{"compound": "Tl4PtNiH4", "space_group": "P4/mmm", "method": "PBEsol", "heat of formation [eV atom⁻¹]": 0.16}
{"compound": "Ca2SnTeO6", "space_group": "C2/m", "method": "PBE", "heat of formation [eV atom⁻¹]": -1.98}
{"compound": "anti-NiAs-type NbN", "method": "RPBE", "remark": "doubtful: it includes the strain energy of another functional's geometry", "heat of formation [eV atom⁻¹]": -0.83, "lab value": "NbN (phase not stated): formation enthalpy -235.1 kJ/mol (298 K)"}
{"compound": "BaV3O7", "space_group": "Pmmn", "method": "PBE+U", "heat of formation [eV atom⁻¹]": -2.71}
{"compound": "Ca2Cd3Si", "space_group": "R-3m", "method": "PET-OMAD-S (machine-learned potential)", "heat of formation [eV atom⁻¹]": -0.30}
{"compound": "Ga5NP3As", "space_group": "Cm", "method": "PBE+D3(BJ)", "remark": "doubtful: it includes the strain energy of another functional's geometry", "heat of formation [eV atom⁻¹]": -0.31}
{"compound": "In2BN3", "space_group": "P63mc", "method": "LDA", "remark": "doubtful: it includes the strain energy of another functional's geometry", "heat of formation [eV atom⁻¹]": -0.05}
{"compound": "rutile NbO2", "method": "PBEsol", "remark": "doubtful: it includes the strain energy of another functional's geometry", "heat of formation [eV atom⁻¹]": -2.61, "lab value": "formation enthalpy -797 kJ/mol, or -2.75 eV/atom (rutile type)"}
{"compound": "NaNbO3", "space_group": "Pm-3m", "method": "r2SCAN", "remark": "doubtful: it includes the strain energy of another functional's geometry", "heat of formation [eV atom⁻¹]": -2.73, "lab value": "NaNbO3 (rhombic, Pbcm): formation enthalpy -1325 kJ/mol, or -2.747 eV/atom (298 K)"}
{"compound": "HfNbSiGeO8", "space_group": "Cm", "method": "PBE", "heat of formation [eV atom⁻¹]": -2.43}
{"compound": "rhombohedral Cr2S3", "space_group": "R-3", "method": "PBEsol", "remark": "not the ground state; doubtful: it includes the strain energy of another functional's geometry", "heat of formation [eV atom⁻¹]": -0.68, "lab value": "Cr2S3 (phase not stated): formation enthalpy -110 kcal/mol (298 K)"}
{"compound": "RhCuAl4", "space_group": "I422", "method": "PBE", "heat of formation [eV atom⁻¹]": -0.43}
{"compound": "In2PAs", "space_group": "P-4m2", "method": "PET-OMAD-S (machine-learned potential)", "heat of formation [eV atom⁻¹]": -0.20}
{"compound": "PbSiBi2", "space_group": "R3m", "method": "PBEsol", "heat of formation [eV atom⁻¹]": 0.38}
{"compound": "ZrPtSiP", "space_group": "P4/nmm", "method": "PBEsol", "heat of formation [eV atom⁻¹]": -0.78}
{"compound": "Cs2CdHgF6", "space_group": "Fm-3m", "method": "PBE", "heat of formation [eV atom⁻¹]": -2.22}
{"compound": "MgNb2O6", "space_group": "P21212", "method": "PBEsol", "heat of formation [eV atom⁻¹]": -2.82, "lab value": "MgNb2O6 (Pbcn): formation enthalpy -2576 kJ/mol (powder, DSC heat of reaction of MgO with Nb2O5)"}
{"compound": "Ir2TlSn2", "space_group": "P-3m1", "method": "optB86b-vdW", "remark": "doubtful: it includes the strain energy of another functional's geometry", "heat of formation [eV atom⁻¹]": 0.01}
{"compound": "InS", "space_group": "I4/mcm", "method": "PBE", "heat of formation [eV atom⁻¹]": -0.44, "lab value": "InS (Pnnm): formation enthalpy -33.6 kcal/mol (298 K, combustion calorimetry)"}
{"compound": "Y2ScAlO6", "space_group": "P4/mmm", "method": "PW91", "heat of formation [eV atom⁻¹]": -3.17}
{"compound": "BiSb3Te6", "space_group": "R3m", "method": "PBE+D3", "heat of formation [eV atom⁻¹]": -0.16}
{"compound": "CdHgPF", "space_group": "P-6m2", "method": "PBE+D3(BJ)", "heat of formation [eV atom⁻¹]": -0.63}
{"compound": "Ru4PbSi3", "space_group": "R3", "method": "PBE", "heat of formation [eV atom⁻¹]": -0.17}
{"compound": "Mg4Se3Te", "space_group": "P3m1", "method": "WC", "remark": "doubtful: it includes the strain energy of another functional's geometry", "heat of formation [eV atom⁻¹]": -1.14}